First-principles data

With PBEsol, we obtain for monoclinic LuAuSSe (space group C2/m, monoclinic) a direction-averaged hole mass mh (harmonic mean) of 0.288 m_e. With rVV10, we obtain for Cu2RhBr6 (space group R-3) a lowest optical-branch frequency at the BZ center (negative for an imaginary mode) of 40.24 1/cm. Calculations on hexagonal LuCo5 (space group P6/mmm, hexagonal) with PBEsol yield an average volume per atom of 13 Å3/atom. Calculations on orthorhombic NaCuSe (space group Cmme, orthorhombic) (+2% biaxial strain in the (001) plane) with TM yield an absorption edge at α = 10 μm⁻¹ of 2.765 eV, an optical reflectivity at a wavelength of 589 nm of 22.27 %, a n(589 nm) of 2.788, an extinction coefficient k at 589 nm of 0.000, a n(193 nm) of 1.425 and an extinction coefficient k at 193 nm of 1.438. Calculations on NaCaScF6 (space group P3) with LDA (remark: doubtful: it includes the strain energy of another functional's geometry) yield a formation energy per atom of -3.9 eV per atom. Calculations on cubic Li2PdAl (space group F-43m, cubic) with PET-OMat-S (machine-learned potential) yield a vL (polycrystal) of 4.931 km s⁻¹, a S-wave velocity of the polycrystalline material of 2.589 km s⁻¹ and a θD^el of 356.3 K. With BEEF-vdW, we obtain for Pt5Ni4Au (space group P4/mmm) a net spin moment of 0.4 μB/atom. Calculations on orthorhombic BaCu4Se3 (space group Cmcm, orthorhombic) with BEEF-vdW (remark: doubtful: it includes the strain energy of another functional's geometry) yield a formation energy per atom of -0.6 eV per atom. Calculations on orthorhombic C4H10NO5Re (space group Pca2_1, orthorhombic) (at 2 GPa) with MACE-MPA-0+D3(BJ) (machine-learned potential) yield an average volume per atom of 9 Å3/atom. As measured, C4H10NO5Re (Pca21) at ambient pressure has a volume of 9.40 Å³/atom (100 K, diffraction). With AM05, we obtain for tetragonal Sr3Lu2O5Te (space group P4/mmm, tetragonal) an average volume per atom of 19 Å3/atom. Calculations on monoclinic WMo2Te6 (space group C2/m, monoclinic) with r²SCAN+rVV10 yield a lattice parameter along the a axis of 14.66 angstrom, a unit-cell edge length b of 3.514 angstrom, a lattice parameter c of 10.72 angstrom, a crystal density of 8.148 g cm⁻³, a ⟨dNN⟩ of 2.679 angstrom and a lattice angle β of the conventional cell of 122.6 °. With HSE06, we obtain for orthorhombic BaIrO2 (space group Cmcm, orthorhombic) (+2% biaxial strain in the (010) plane, other dimensions held) (remark: doubtful) an E_strain of 8.535 meV per atom. Calculations on triclinic La3In3Se2S4 (space group P1, triclinic) (on the lattice of Y3In3Se2S4) with SOGGA yield a calculated Eg (direct) of 0.781 eV. With PET-OMat-S (machine-learned potential), we obtain for tetragonal NbIrCuAl (space group P4_2/mmc, tetragonal) a K0 of 188 GPa. With MACE-MPA-0 (machine-learned potential), we obtain for tetragonal HfFe4Zn2Ge (space group P4/mmm, tetragonal) (remark: without LO-TO splitting) a highest optical phonon frequency at Γ of 254 1/cm. Calculations on Co5Ge3 (space group Cmmm) (+2.4% biaxial strain in the (010) plane, other dimensions held) with r2SCAN yield a calculated band gap of 0.0 eV.